Calculations on Ti2IrAg (space group P4/mmm) with rMS-RPBEl yield a calculated E_gap of 0.00 eV.
With HSE12, we obtain for MgIn2SnN4 (space group I-42m) a calculated E_gap of 1.73 eV.
Experimentally, unstrained AgGaO2 (R-3m) has an optical gap of 2.38 eV (optical onset). With LAK, we obtain for alpha-silver gallium oxide (space group R-3m) (-3% biaxial strain in the (0001) plane, other dimensions held) a calculated E_gap of 1.29 eV.
Experimentally, unstrained HgO (montroydite, Pnma) has a band gap of 1.9 eV. Calculations on montroydite (HgO) (space group Pnma) (-2% biaxial strain in the (001) plane) with HISS yield a calculated E_gap of 3.23 eV.
With DFT-r2SCAN, we obtain for Pb3SnSe4 (space group C2/m) a calculated E_gap of 0.34 eV.
In experiments on Ga0.25Al0.75N (alloy, wurtzite, P63mc), the band gap is 5.25 eV (film, 300 K, deep-UV photoluminescence). With DD-r²SCANH, we obtain for ordered Ga0.25Al0.75N (space group P3m1) (+2.4% uniaxial strain along [0001], other dimensions held) a calculated E_gap of 5.13 eV.
With DFT-r2SCAN, we obtain for VHf2NbC4 (space group Pmmm) a calculated E_gap of 0.00 eV.
With DFT-r2SCAN, we obtain for CaNiZn (space group Imma) (on the lattice of CaNiAu) a calculated E_gap of 0.00 eV.
With r²SCAN0, we obtain for stannite-type CZTS (+3% uniaxial strain along [100]) a calculated E_gap of 1.94 eV.
Calculations on LaHBr2 (space group P63/mmc) with GW (G₀W₀@HSE06) yield a calculated E_gap of 6.00 eV.
In experiments on unstrained Cu2CdSiS4 (wurtz-stannite, Pmn21), the band gap is 2.45 eV (300 K, indirect). Calculations on Cu2CdSiS4 (space group Pmn2_1) (+1.5% uniaxial strain along [010]) with M05-2X yield a calculated E_gap of 5.06 eV.
With WC, we obtain for ZrNbCGa (space group P-3m1) a calculated E_gap of 0.00 eV.
With DD-r²SCANH, we obtain for Na3AuSe2 (space group R-3c) a calculated E_gap of 3.71 eV.
With SG4, we obtain for TaRuGe (space group P-6m2) a calculated E_gap of 0.00 eV.
With DFT-PBEsol, we obtain for ordered AlP0.2Sb0.8 (space group R3m) (at 3 GPa) a calculated E_gap of 0.32 eV.
Calculations on TiSnS4 (space group P-3m1) (+0.75% biaxial strain in the (0001) plane) with rev-vdW-DF2 yield a calculated E_gap of 0.32 eV.